Simulation summary

r2SCAN meta-GGA predicts that Sr2Pd4PtBi3 (P-4m2, tetragonal) has a volume per atom of 24 Å3/atom.
r2SCAN meta-GGA gives Ni3PS (P21/m) a volume per atom of 14 Å3/atom.
r2SCAN meta-GGA gives Ba3ZnSn3 (C2/m, monoclinic) a volume per atom of 35 Å3/atom.
r2SCAN meta-GGA predicts that β-Nb2N (P-31m, trigonal) has a volume per atom of 13 Å3/atom.
r²SCAN+rVV10 predicts that La3ScTe6 (Pnnm, orthorhombic) has a volume per atom of 32 Å3/atom.
r²SCAN+U predicts that LuFe4Cm3O12 (Pm, monoclinic) has a volume per atom of 12 Å3/atom.
r²SCAN+rVV10 predicts that Rb2Tl2Se3 (C2/m) has a volume per atom of 38 Å3/atom.
r2SCAN meta-GGA predicts that V2Mn2Ga (I4mm, tetragonal) has a volume per atom of 14 Å3/atom.
r²SCAN+rVV10 gives Ca6As2PS (P21/c, monoclinic) a volume per atom of 27 Å3/atom.
r2SCAN meta-GGA predicts that Li2MgGeCl6 (R3, rhombohedral) has a volume per atom of 21 Å3/atom.
r²SCAN+rVV10 predicts that C6H4BrHgNO2 (C2/c) has a volume per atom of 12 Å3/atom. Experimentally, C6H4BrHgNO2 (C2/c) has a volume of 12.73 Å³/atom (293 K, diffraction).
r2SCAN meta-GGA gives Y2CrGaC (P4/mmm, tetragonal) a volume per atom of 19 Å3/atom.
r2SCAN meta-GGA gives Mn2Co4Ga2C (I4/mmm, tetragonal) a volume per atom of 11 Å3/atom.
r²SCAN+rVV10 predicts that LiSO3Br (C2/m, monoclinic) has a volume per atom of 17 Å3/atom.
r2SCAN meta-GGA predicts that Au6GaGe (P-1) has a volume per atom of 19 Å3/atom.
r2SCAN meta-GGA gives Eu2Mo4O15 (P-1, triclinic) a volume per atom of 15 Å3/atom. When it is measured, the volume is 15.30 Å³/atom (296 K, diffraction).